crystal	space group	case	experiment	theory	calculated electronic band gap [eV]
Cd₃Sc₃Sb₃SeS₂	Cm	-	-	BEEF-vdW	0.53
Ti₂Cr	Cmcm	-1.5% biaxial strain in the (001) plane	-	LDA	0.00
Ba₂Ag₂Cd₂S₅	C2/m	-	-	HSE	2.05
SiTe₂	I4̄2d	-	-	LC-ωPBE	6.10
YScInN₃	Imm2	-	-	HSE	2.27
stannite Cu₂ZnSiTe₄	-	+2.4% biaxial strain in the (100) plane, other dimensions held	unstrained Cu2ZnSiTe4 (stannite, I-42m): band gap = 1.47 eV (300 K, direct)	HISS+SOC	1.14
Sr2Pt2Al	Immm	-	-	OFR2	0.00
Rh₇In	Fm3̄m	-	-	HSEsol	0.00
beta-HgS	-	-0.5% uniaxial strain along [001]	HgS (F-43m): optical gap = 0.54 eV (film, absorption edge from transmission and reflection)	HSEsol	0.33
rocksalt MgSe	-	-4.5% uniaxial strain along [111]	unstrained MgSe (zinc blende, F-43m): band gap = 4.05 eV (300 K)	HSE	2.30
GeBr2	P212121	-	-	HSE	2.27
Si7C	I-42m	-	-	sX-LDA	0.65
Zn₂STe	R3m	-	ZnS0.5Te0.5 (alloy): band gap = 2.36 eV	HSE	1.24
YPtNi	Imma	-	-	r²SCAN	0.00
P₂Se₅	Fdd2	-	-	HISS	2.52
K₂Mg₃SnP₄	C222	-	-	HSE	1.81